Simulation summary

formula; space group; case; functional; calculated minimum direct band gap [eV]; experiment
Ge₂SiN₄; Cc; -3% uniaxial strain parallel to [010]; LDA; 2.798; -
SrHfO₃; R3m; -; B3LYP; 6.117; SrHfO3 (Pnma): band gap 6.1 eV (film, spectroscopic ellipsometry)
Ga₇AlP₈; P4̄m2; (001) plane strained biaxially by -2.4%; HSE06@PBE; 2.327; -
GaAs; -; -; GW (G₀W₀@LDA); 0.978; band gap 1.42 eV (300 K, bulk)
ScInN₂; C2/m; -; HSE06; 2.604; -
In₆PtGe₂O₉; Fm3̄m; (001) plane strained biaxially by +1.5%; HSE06@PBE; 2.222; -
RbCaHfNbO6; F-43m; -; PBEsol; 2.489; -
HfZrO4; Pmmn; -; LDA; 4.163; -
SnSiC₂; P4̄m2; +1.6% axial strain along [100] at fixed cross-section; HSE06; 2.591; -
B₁₂GeC₂; Cm; +2.4% uniaxial strain parallel to [001]; HSE06@PBE; 2.922; -
InSbSeTe2; -; sheet; LAK; 1.090; -
Zr₂As₃PS₁₂; Pm; applied [001]–[010] shear of +2.25%; PBE0@PBE; 2.677; -
cubic BaTiO3; Pm-3m; +3% biaxial strain in the (001) plane; GW (G₀W₀@PBE); 2.949; unstrained BaTiO3 (Pm-3m): band gap 3.41 eV (thermal gap from high-temperature equilibrium conductivity (above 600 C), conductivity minimum vs PO2)
LiAlSn2P4; I-4; at 1.5 GPa; HSE06@PBE; 1.943; -
Cu₃TaAs₂I₂; Cmm2; (010) plane strained biaxially by -0.75%; HSE06; 1.433; -
ZrTi₂O₆; C2; (100) plane strained biaxially by +1.5%; HSE06; 5.425; -